Calculated properties

crystal & space group & system & functional & result & lab value \\
\hline
MoV$_{3}$O$_{6}$ & No. 146 & - & PET-OMat-S (machine-learned potential) & cell volume per atom 11.2 Å³ per atom & - \\
InCd$_{2}$KSe$_{4}$ & No. 121 & (001)-plane biaxial strain: +3% & rSCAN & calculated band gap 0.74 eV & - \\
GaInPdBa & No. 160 & - & DFT-HSE06 & lowest optical-branch frequency at the BZ center (negative for an imaginary mode) 69.49 cm-1 & - \\
Al$_{3}$GaN$_{4}$ & No. 215 & under an applied pressure of 20 GPa & DFT-HSE06 & calculated smallest direct gap 4.756 eV & Al0.75Ga0.25N (alloy, wurtzite, P63mc): band gap = 5.25 eV (film, 300 K, deep-UV photoluminescence) \\